Calculated properties

crystal & space group & case & experiment & method & remark & result \\
\hline
monoclinic beryllium platinum selenide (BePtSe3) & C2/m & - & - & r²SCAN+rVV10 & - & volume 21.0 Å³ per atom \\
ScTcO4 & I41md & - & - & DFT-r2SCAN & - & bulk modulus 211 GPa \\
AuSbS$_3$ & P2$_1$/m & - & - & r²SCAN+rVV10 & - & energy of formation -0.17 eV per atom \\
YMoAlC & Amm2 & - & - & DFT-r2SCAN & the magnetic order is undecided & net moment 0.06 μB per atom \\
BaFeTe$_3$ & P$\bar{1}$ & - & - & DFT-r2SCAN & - & density 5.41 g/cm³; energy above competing phases 219 meV/atom; cohesive energy 3.40 eV/atom \\
YNbF$_6$ & R3 & - & - & DFT-r2SCAN & - & net moment 0.00 μB per atom \\
Na4InO2F3 & R-3m & - & - & DFT-HSE06 & - & calculated band gap 4.26 eV \\
CuIn$_2$Si$_2$N$_5$ & Cmc2$_1$ & - & - & DFT-r2SCAN & - & energy of formation -0.58 eV per atom \\
YNiRuIrPdZn & Pm & - & - & DFT-r2SCAN & - & energy of formation -0.34 eV per atom \\
Li$_3$MoO$_4$(OH) & P$\bar{1}$ & - & - & DFT-r2SCAN & - & energy of formation -2.08 eV per atom \\
strontium zirconium oxide & Imma & (010) facet & - & DFT-r2SCAN & - & surface energy 1.23 J/m² \\
1T-MnO2 & P-3m1 & - & MnO2 (P42/mnm): volume 9.25 Å³/atom (diffraction) & r²SCAN+U & - & volume 11.1 Å³ per atom \\
CoMnSc2O6 & P31m & - & - & r²SCAN+U & - & magnetisation with spins free to turn 0.00 T; net moment per magnetic atom with spins free to turn 0.00 μB \\
Ba$_3$Tc$_2$O$_7$ & I4/mmm & - & - & DFT-HSE06 & - & calculated band gap 2.87 eV \\
cupric chloride & I4$_1$/a & - & CuCl2 (C2/m): volume 21.92 Å³/atom (diffraction) & DFT-r2SCAN & - & volume 22.0 Å³ per atom \\
chromium(II) orthosilicate & Fddd & - & - & DFT-HSE06 & - & net moment 0.00 μB per atom \\
CaCo$_3$C & Pm$\bar{3}$m & - & - & DFT-r2SCAN & - & largest atomic moment 1.29 μB; magnetisation 0.00 T; size of the spin polarisation at Fermi level 0.00 %; lead of parallel spins over the best other order -29 meV per magnetic atom \\
Sc$_2$Ir$_5$AlB$_2$ & P4/mbm & compare: mixture & - & LDA against the same mixture relaxed again & - & energy in LDA above the mixture of its competing phases -84 meV per atom \\
Mn$_3$Pd & Immm & - & - & DFT-r2SCAN & - & calculated band gap 0.00 eV \\
Y3TiO6 & C2/m & - & - & r²SCAN+U & - & net moment 0.00 μB per atom \\
BiPd$_2$ZrS$_6$ & P2$_1$/m & - & - & r²SCAN+rVV10 & - & net moment 0.00 μB per atom \\
MoCo & P2$_1$/m & (11$\bar{1}$) facet & - & DFT-r2SCAN & - & surface energy 2.75 J/m² \\
Li$_2$LaCu$_3$Ru$_2$O$_{12}$ & Pn$\bar{3}$ & - & - & r²SCAN+U & - & energy of formation -1.52 eV per atom \\
lithium metaborate & Pca2$_1$ & - & - & G0W0@r²SCAN & - & calculated least direct gap by G0W0 with spin-orbit coupling 11.89 eV; calculated excess of the least direct gap over the band gap by G0W0 with spin-orbit coupling 0.26 eV \\